Calculated properties

Compound; Space group; System; Method; Result; experiment
AuGa4; No. 68; -; PET-OMat-S (machine-learned potential); bulk elastic modulus 59 GPa; -
cubic InP; No. 216; +1% equibiaxial strain in (001); LDA; volume per atom 25 Å3/atom; unstrained InP (F-43m): volume = 25.41 Å³/atom (diffraction)
VPt3Te8; P2/m; -; PBE; "DOS near EF (about ±0.4 eV) 0.474 states/eV per atom; spin polarisation of the electronic states near the Fermi level 32.52 %; largest single-site spin moment (m_max) 1.765 Bohr magnetons"; -
BiVTe4; P2/m; -; r²SCAN+rVV10; magnetic moment 0.2 μB per atom; -